First-principles data

## scheelite-type barium tungsten oxide
r2SCAN meta-GGA results
average volume per atom: 16.9 Å³ per atom

## ReGaSi [P4/nmm, no. 129]
r2SCAN meta-GGA results
average volume per atom: 13.6 Å³ per atom

## ordered Cu2GeTe0.5S0.5Se2 [Cm, no. 8], 1 + 1 superlattice
PET-OMat-S (machine-learned potential) results
average volume per atom: 22.5 Å³ per atom

## MnFe2Ge [P4/mmm]
WC results
average volume per atom: 11.7 Å³ per atom

## K2FeRuO6 [R-3m, no. 166], 2 + 2 superlattice
CHGNet 0.3.0 (machine-learned potential) results
average volume per atom: 12.7 Å³ per atom

## ordered Ta0.5Nb0.5Au3Zn2 [P4/mmm, no. 123], 2 + 2 superlattice
r2SCAN meta-GGA results
average volume per atom: 16.3 Å³ per atom

## AgInSeS [R3m, no. 160], 1 + 1 superlattice
PET-OMat-S (machine-learned potential) results
average volume per atom: 21.7 Å³ per atom

## K2CAs2 [C2/m, no. 12]
r2SCAN meta-GGA results
average volume per atom: 31.4 Å³ per atom

## PdCuIn2Bi [P3m1, no. 156]
MACE-MPA-0 (machine-learned potential) results
average volume per atom: 22.0 Å³ per atom

## CuAl2-type dimolybdenum boride
r2SCAN+SOC results
average volume per atom: 12.1 Å³ per atom
measured: volume 12.15 Å³/atom (diffraction)

## TaNbGaC [Pc, no. 7], 2 + 2 superlattice
r2SCAN meta-GGA results
average volume per atom: 14.3 Å³ per atom

## Cs3Cu2I [P4/mmm, no. 123]
r2SCAN meta-GGA results
average volume per atom: 43.6 Å³ per atom

## Cu2CrSbTe4 [R-3m, no. 166], 1 + 1 superlattice
GGA-PBEsol results
average volume per atom: 29.8 Å³ per atom

## Mo2C (molybdenum hemicarbide) [P-3m1, no. 164]
r2SCAN meta-GGA results
average volume per atom: 12.5 Å³ per atom

## ordered Cd0.5Hg0.5O [P21/c, no. 14], 2 + 2 superlattice
r2SCAN+D3(BJ) results
average volume per atom: 14.2 Å³ per atom
measured: Cd0.5Hg0.5O (C2/m): volume 15.04 Å³/atom (diffraction)

## LaAlTe2 [Pm]
GGA-PBEsol results
average volume per atom: 28.2 Å³ per atom